Computed values

With DFT-r2SCAN, we obtain for orthorhombic AgY4S2 (Cmcm) a bulk modulus B0 of 76 GPa. Calculations on monoclinic TiPb3O5 (P2_1/m) with DFT-r2SCAN yield a bulk modulus B0 of 47 GPa. With DFT-r2SCAN, we obtain for rhombohedral Ti6CuN4 (R-3m) a bulk modulus B0 of 202 GPa. With r²SCAN+rVV10, we obtain for anhydrite (CaSO4) (Cmcm) a bulk modulus B0 of 73 GPa. Experimentally, it has a bulk modulus of 54 GPa (anhydrite). With DFT-r2SCAN, we obtain for trigonal Os2PbO6 (P-31m) a bulk modulus B0 of 103 GPa. Calculations on rhombohedral CrSc3O6 (R-3) with r²SCAN+U yield a bulk modulus B0 of 191 GPa. With DFT-PBEsol, we obtain for NiAs-type TiSb (P6_3/mmc) a bulk modulus B0 of 100 GPa. Calculations on hexagonal GaZnY (P6_3/mmc) with DFT-r2SCAN yield a bulk modulus B0 of 80 GPa. Calculations on cubic Al2Nb3N (P4_132) with DFT-r2SCAN yield a bulk modulus B0 of 208 GPa. Calculations on orthorhombic In3Mg2Dy (Cmmm) with DFT-r2SCAN yield a bulk modulus B0 of 56 GPa. Calculations on monoclinic La2C2F (C2/c) with DFT-r2SCAN yield a bulk modulus B0 of 59 GPa. With r²SCAN+rVV10, we obtain for Sr2Au3Sn (Pmm2) a bulk modulus B0 of 58 GPa. Calculations on triclinic V4MgO8 (P-1) with r²SCAN+U yield a bulk modulus B0 of 103 GPa. With r²SCAN+rVV10, we obtain for monoclinic ZrSc2 (C2/m) a bulk modulus B0 of 69 GPa. Calculations on SmCu2Ge2 (I4/mmm) with DFT-r2SCAN yield a bulk modulus B0 of 110 GPa. Calculations on monoclinic MnNiY2O6 (P2_1/c) with DFT-r2SCAN yield a bulk modulus B0 of 197 GPa. With DFT-r2SCAN, we obtain for Zr32C31 (Pm-3m) a bulk modulus B0 of 224 GPa. Calculations on Tl6Si2O7 (P-3) with r²SCAN+rVV10 yield a bulk modulus B0 of 24 GPa. With r²SCAN+U, we obtain for monoclinic Mn3Ca2O8 (C2/m) a bulk modulus B0 of 144 GPa. When it is measured, the bulk modulus is 130 GPa (monoclinic layered, 120 K, high-pressure neutron powder diffraction). Calculations on orthorhombic Pt3Y4Si (Pmm2) with DFT-r2SCAN yield a bulk modulus B0 of 105 GPa. With DFT-r2SCAN, we obtain for Ni23B6 (Fm-3m) a bulk modulus B0 of 239 GPa. With DFT-r2SCAN, we obtain for brezinaite (Cr3S4) (C2/m) a bulk modulus B0 of 76 GPa. With DFT-r2SCAN, we obtain for rhombohedral AlCo4Ge3 (R3) a bulk modulus B0 of 177 GPa. Calculations on hexagonal Cu4Zr3Ge2 (P-62m) with DFT-r2SCAN yield a bulk modulus B0 of 145 GPa. Calculations on triclinic MoV7Sr16O32 (P-1) with r²SCAN+U yield a bulk modulus B0 of 135 GPa. With DFT-r2SCAN, we obtain for TiNiAs2 (Pnma) a bulk modulus B0 of 132 GPa. Calculations on rhombohedral SmCsSe2 (R-3m) with r²SCAN+rVV10 yield a bulk modulus B0 of 39 GPa. With r²SCAN+rVV10, we obtain for cubic Sn2Ag3Ge3P6 (I-43m) a bulk modulus B0 of 74 GPa. Calculations on monoclinic Gd4N2Se3 (C2/m) with DFT-r2SCAN yield a bulk modulus B0 of 69 GPa. With DFT-r2SCAN, we obtain for rhombohedral Cu3Ni2Li (R-3m) a bulk modulus B0 of 143 GPa. Calculations on 2H-CuYO2 with DFT-r2SCAN yield a bulk modulus B0 of 128 GPa. With DFT-r2SCAN, we obtain for SmCuIn (P-62m) a bulk modulus B0 of 79 GPa.